formula; space group; system; theory; result; expt.
In2Al3As4Sb; Imm2; on the lattice of Ga2Al3As4Sb; PBEsol; compression modulus 87 GPa; -
Ir2Al3; I4/mmm; on the lattice of Co2Al3; r2SCAN; density of electronic states g(E) within roughly 0.2 eV on either side of the Fermi level 0.519 states/eV per atom; -
ZnSnP14; Pnma; +3% uniaxial strain along [010]; HSE06; "calculated minimum direct band gap 1.769 eV; elastic strain energy 10.01 meV atom⁻¹; tension-positive uniaxial stress 4.877 GPa"; unstrained ZnSnP14 (Pnma): band gap = 1.6 eV
TiPtTe4; P2/m; -; rev-vdW-DF2; formation energy per atom -0.4 eV per atom; -
HfTiP; P-62m; +0.5% uniaxial strain along [11-20]; PBEsol; "density of electronic states g(E) within roughly 0.2 eV on either side of the Fermi level 0.880 states/eV per atom; elastic strain energy 0.284 meV atom⁻¹; tension-positive uniaxial stress 1.187 GPa"; -
HfTi2SnS8; P3m1; -; rVV10; calculated bandgap 0.4 eV; -
GeH3F2NOS; P-1; at 0.5 GPa; r²SCAN+D3(BJ); mean atomic volume 13 A^3/atom; -
SiPtGe; Pnma; -; r2SCAN; mean atomic volume 18 A^3/atom; -
V3Rh3Co2; Immm; at 8 GPa; PBEsol; magnetic moment 0.1 Bohr magnetons per atom; -
Hf3Ta2SbN6; P3m1; -; HSE06; calculated bandgap 0.0 eV; -
Ti3TaTl2C2; P3m1; at 4.5 GPa; PBEsol; mean atomic volume 15 A^3/atom; -
Ta2TiSiC4; P3m1; -; PET-MAD-S 1.6 (machine-learned potential); compression modulus 197 GPa; -
Ta5W2; I4/mmm; -; PET-OMat-S (machine-learned potential); lowest zone-center optical phonon frequency (negative if imaginary) 54.54 1/cm; -
D019 Ni3Sn; -; +2% uniaxial strain along [11-20]; r2SCAN; calculated bandgap 0.0 eV; unstrained Ni3Sn (P63/mmc): band gap = 0 eV (a metal, no gap)
SiC; P-4m2; -; r2SCAN; "a-axis lattice constant 2.926 Å; c-axis length 9.887 Å; calculated density 3.146 g/cm³; average nearest-neighbor distance 1.800 Å; minimum first-shell distance around C 1.708 Å; maximum first-shell bond length around carbon 1.863 Å"; SiC (moissanite, hexagonal, Z = 6, P63mc): density = 3.218 g/cm³
GaCoF6; R-3; +1.5% uniaxial strain along [0001], other dimensions held; r2SCAN; magnetic moment 0.5 Bohr magnetons per atom; -